Calculated properties

We ran r2SCAN on breathing pyrochlore CuInCr4S8 and found that its density of states N(E) averaged over approximately EF ± 0.4 eV is 0.155 states/eV per atom, its electron spin polarization in an energy window around EF is 75.16 % and its max. atomic spin moment ms is 3.019 μB. Measurements on CuInCr4S8 (F-43m) find an ordered moment of 2.54 μB (A-site ordered spinel (breathing pyrochlore), for Cr, 2 K, powder neutron diffraction).

We ran r2SCAN+rVV10 on a neutral vacant Mg site in tetragonal MgMnPd6 (space group I4mm) (32-site supercell) and found that its density of states N(E) averaged over approximately EF ± 0.4 eV is 0.771 states/eV per atom, its electron spin polarization in an energy window around EF is -11.15 % and its max. atomic spin moment ms is 4.304 μB.

When a Sc substitutional on Pt in orthorhombic platinum silicide (space group Pnma) (substitution level 1/16) is calculated with r2SCAN+SOC, the density of states N(E) averaged over approximately EF ± 0.4 eV is 0.274 states/eV per atom.

We ran HISS on a neutral Y-on-Pd antisite (site 3 of 4) in YTi2Pd9 (space group P4/mmm) (24-atom cell) and found that its density of states N(E) averaged over approximately EF ± 0.4 eV is 0.328 states/eV per atom.

We ran HSE06 on a neutral Ru-on-Mg antisite defect in tetragonal MgZrRuRh (space group P4mm) (32-site supercell) and found that its density of states N(E) averaged over approximately EF ± 0.4 eV is 0.333 states/eV per atom.

When a neutral H interstitial in Ta3Mo2 (space group I4/mmm) (25-atom cell) is calculated with OFR2, the density of states N(E) averaged over approximately EF ± 0.4 eV is 0.809 states/eV per atom.

We ran PBEsol on S substituting for N in TaNbN2 (space group P-3m1) (5.56% S) and found that its density of states N(E) averaged over approximately EF ± 0.4 eV is 0.298 states/eV per atom.

When a Cu substitutional on Pt in A15 V3Pt (space group Pm-3n) (substitution level 1/8) is calculated with LDA, the density of states N(E) averaged over approximately EF ± 0.4 eV is 1.246 states/eV per atom.

When a substitutional Au impurity in fcc iron (space group Fm-3m) (substitution level 1/27) is calculated with LDA, the density of states N(E) averaged over approximately EF ± 0.4 eV is 1.617 states/eV per atom, the electron spin polarization in an energy window around EF is -27.88 %, the net spin magnetization integrated over the cell is 65.62 μB and the max. atomic spin moment ms is 2.502 μB.

We ran PBEsol on a Pb substitutional on Sb in tetragonal Mn2Ni9Sb (space group P4/mmm) (substitution level 1/4) and found that its density of states N(E) averaged over approximately EF ± 0.4 eV is 1.014 states/eV per atom, its electron spin polarization in an energy window around EF is 9.79 %, its net spin magnetization integrated over the cell is 38.1 μB and its max. atomic spin moment ms is 3.155 μB.

When a Co substitutional on Pt in tetragonal MgLaPtGe2 (space group I-4m2) (substitution level 1/5) is calculated with r2SCAN, the density of states N(E) averaged over approximately EF ± 0.4 eV is 0.324 states/eV per atom.

When a Hf substitutional on vanadium in cubic VCo3 (space group Pm-3m) (25% Hf-doped) is calculated with optB86b-vdW, the density of states N(E) averaged over approximately EF ± 0.4 eV is 1.133 states/eV per atom.